First-principles data

Calculations on In3P2As (space group P3m1) with DFT-r2SCAN yield a calculated band gap of 0.61 eV.
With HSE06@PBE, we obtain for a sheet of BiSbTe3 (space group R3m) (1 layer) a calculated smallest direct gap of 1.399 eV.
With HSE06@PBE, we obtain for a sheet of Bi2Sb2S3Te3 (remark: doubtful) an ionization potential of 5.68 eV.
With DFT-r2SCAN, we obtain for a 2D sheet of ordered W0.5Mo0.5O2 an ionization potential of 6.73 eV.
Calculations on the (110) surface of cubic BAs (space group F-43m) (8.5 Å film) with HSE03 yield a calculated smallest direct gap of 1.896 eV. When bulk BAs (F-43m) is measured, the smallest direct gap is 4.12 eV (298 K, ellipsometry).
With DFT-PBE, we obtain for HfTaZr6Si8 (space group Pm) a density of states within about 0.4 eV of the Fermi level of 0.340 states/eV per atom and an energy of mixing from HfZr3Si4 and TaZr3Si4 in the Pm structure of -0.557 meV/atom.
Calculations on a neutral tungsten-on-tellurium antisite (W(Te)) in 2H-WTe2 ((0001)-oriented, in-plane biaxial strain of +2.4%, supercell size 24 atoms) with DFT-PBEsol yield a net spin moment of the cell of 0.003 μB and a largest spin moment on one atom of 0.001 μB.
With DFT-PBE, we obtain for phosphorus incorporated on the silicon sublattice (P(Si)) (site 2 of 4) in MoSi2C3 (space group P3m1) (1-in-16 replacement) a lattice constant a of 3.098 Å, a lattice constant c of 16.14 Å, a mean distance from the doped site to its 4 nearest neighbours of 1.836 Å and a change in volume per atom of -0.494 %.
Calculations on In4AlGaP6 (space group P1) with PBE+D4 (remark: doubtful: it includes the strain energy of another functional's geometry) yield a formation energy of -0.29 eV/atom.
With DFT-PBE, we obtain for matlockite-type YOCl a formation energy of -3.10 eV/atom. As measured, YOCl (P4/nmm) has a formation enthalpy of -1020 kJ/mol (powder, 298 K, oxide melt drop solution calorimetry).
With DFT-PBEsol, we obtain for a neutral germanium-on-sulfur antisite (Ge(S)) in a sheet of ordered GeS0.5Se0.5 (36-site supercell) (remark: doubtful: the moment doesn't fit the electron count, so bands are partly filled on this k-mesh) a calculated widest gap near the Fermi level of 0.658 eV and a calculated gap between filled and empty levels of 0.000 eV.
Calculations on the (11-20) surface of α-GeTe (space group R3m) (10.4 Å film) with HSEsol yield a calculated band gap of 0.76 eV. Experiment gives bulk GeTe (distorted rock salt, R3m) a band gap of 0.6 eV.
Calculations on a neutral zirconium vacancy defect (Vac(Zr)) in CuZr2Sb3 (space group P-4m2) (supercell size: 24 atoms, reference: pure elements) with DFT-PBE (remark: doubtful: it includes the strain energy of another functional's geometry) yield a formation energy of 2.57 eV.
Calculations on ordered Hf0.25Zr0.75O2 (space group Amm2) with DFT-HSE06 yield a calculated widest gap near the Fermi level of 5.828 eV and a calculated gap between filled and empty levels of 5.828 eV.
With DFT-PBEsol, we obtain for zinc incorporated on the magnesium sublattice (Zn(Mg)) in Li7Mg (space group P-6m2) (1-in-6 replacement) a density of states within about 0.4 eV of the Fermi level of 0.446 states/eV per atom.
Calculations on the FeSi-type RuSi (001) surface (9.4 Å thin film) with DFT-PBEsol yield a work function of 4.69 eV.
With DFT-PBE, we obtain for a neutral indium vacancy defect (Vac(In)) (4-fold site) in CuIn5O8 (space group F-43m) (supercell size: 28 atoms, reference: pure elements) a formation energy of 5.37 eV.
With DFT-PBEsol, we obtain for a neutral silicon vacancy defect (Vac(Si)) in ordered Sn0.25Si0.25Ge0.5 (space group P-4m2) (32-site supercell) a mean outward shift of the defect site's first shell of neighbours of -0.409 Å and a largest shift of a host atom of 0.455 Å.
With DFT-PBEsol, we obtain for the RuCoGeSi (100) surface (space group P21) (4.6 Å thin film) a magnetic moment of 0.16 μB/atom.
Calculations on Bi3AsAl4O12 (space group R3m) with DFT-PBE yield a formation energy of -2.06 eV/atom.
With DFT (LDA), we obtain for the (001) surface of Si2C3 (space group C2/m) (16.9 Å film) (remark: doubtful: it includes the strain energy of another functional's geometry) a surface energy of 1.71 J/m2.
With DFT-PBE, we obtain for the scheelite LaNbO4 (001) surface (11.7 Å thin film) a calculated band gap of 3.90 eV. When bulk LaNbO4 (monoclinic fergusonite, C2/c) is measured, the band gap is 4.35 eV (powder, UV-vis diffuse reflectance).
Calculations on a sheet of Ga2TeSe (space group R3m) (2 layers) with r2SCAN+D3(BJ) yield a mean distance to the nearest neighbour of 2.497 Å, a height between the outermost atoms of 13.11 Å and a mean spacing of the layers of 8.275 Å.
Calculations on silver incorporated on the iron sublattice (Ag(Fe)) in FeSb3 (space group Im-3) (1-in-8 replacement) with DFT-PBEsol yield a lattice constant a of 9.094 Å, a mean distance from the doped site to its 6 nearest neighbours of 2.710 Å and a change in volume per atom of 1.749 %.